Calculated properties

[DFT-LDA] Y3Sc4N7 in #12, -1.2% biaxial strain in the (001) plane: calculated band gap = 0.00 eV
[GW (G0W0 from PBE)] zinc-blende boron monophosphide in #216, +2.4% biaxial strain in the (001) plane: calculated band gap = 1.54 eV; vs expt.: unstrained BP (F-43m): band gap = 2.0 eV (300 K)
[DFT (PBE)] HfWTi3C5 in #160, +3% uniaxial strain along [0001], other dimensions held: calculated band gap = 0.00 eV
[DFT-LDA] Pb2CuO2Cl2 in #139: calculated band gap = 0.00 eV
[GLLB-SC] LiZnF3 in Cmcm, at 16 GPa: calculated band gap = 8.14 eV
[GW (G0W0 from PBE)] HP3-silicon(IV) sulfide, +1.6% biaxial strain in the (001) plane: calculated band gap = 4.73 eV
[HSEsol] cupric fluoride in #61 (remark: not the ground state): calculated band gap = 4.08 eV
[DFT (r2SCAN)] HfNbCN in #160, -1.5% uniaxial strain along [0001], other dimensions held: calculated band gap = 0.00 eV